DFT results

PbGe₃SSe₃ (R3m, No. 160) by PBE => volume 24.3 Å³ per atom
Ga₃AlO₆ (Cm, No. 8), at a pressure of 4 GPa by HSE06@PBE => theoretical smallest direct gap 4.508 eV [expt.: Al0.5Ga1.5O3 (alloy, monoclinic beta, C2/m): band gap = 5.15 eV (film, XPS energy loss onset)]
hafnium diselenide, two-dimensional crystal by PET-OMAD-S (machine-learned potential) => energy of formation -1.31 eV per atom
NbMoN₂ (P4/mmm, No. 123) by PBEsol => volume 10.2 Å³ per atom
HfZrCN (Cm, No. 8), +1.6% strain applied along the [100] axis by LDA => density of states within about 0.4 eV of the Fermi level 0.234 states/eV per atom, energy relative to the unstrained cell 3.902 meV/atom, uniaxial stress, positive in tension 6.896 GPa
BiP4TaO10 (Pc) by PBE => mean distance from the Bi site to its 2 nearest neighbours 2.164 Å
Pb₆SeS₅ (C2/m, No. 12), +1.5% biaxial (010) strain at constant perpendicular cell length by LDA => energy relative to the unstrained cell 4.694 meV/atom, mean in-plane stress, positive in tension 2.019 GPa
AuScSeTe (P3m1, No. 156), at a pressure of 2 GPa by SevenNet-0 (machine-learned potential) => volume 27.7 Å³ per atom
Nb3MoS7Se (P3m1) by LDA (remark: doubtful) => density of states within about 0.4 eV of the Fermi level 0.539 states/eV per atom
NbMoCo (Ima2) by LDA => density of states within about 0.2 eV of the Fermi level 1.079 states/eV per atom
chalcopyrite zinc germanium arsenide (I4̄2d, No. 122), -2% strain applied along the [001] axis by PBE+D3(BJ) => volume 22.4 Å³ per atom [expt.: unstrained ZnGeAs2 (I-42d): volume = 22.40 Å³/atom (diffraction)]
GaAlBi₂ (P4̄m2, No. 115), +2% strain applied along the [001] axis by PET-OMat-S+D3(BJ) (machine-learned potential) => volume 32.5 Å³ per atom
sodium yttrium sulfide (R3̄m, No. 166) by PET-MAD-S 1.6 (machine-learned potential) => shear modulus (Hill average) 34.10 GPa, Young's modulus (Hill average) 83.11 GPa, elastic constant C11 113.3 GPa, elastic constant C12 27.24 GPa, elastic constant C13 24.11 GPa, elastic constant C33 74.59 GPa
Sn3SiC4 (P-43m) by LDA (remark: doubtful: it includes the strain energy of another functional's geometry) => energy of formation 0.62 eV per atom
SiC (P63/mmc) by LDA => volume 8.3 Å³ per atom [expt.: SiC (R3m): volume = 10.33 Å³/atom (diffraction)]
Cu₂AlGaS₄ (I4̄, No. 82), ε_biax = -3% in the (001) plane by LDA => theoretical smallest direct gap 1.091 eV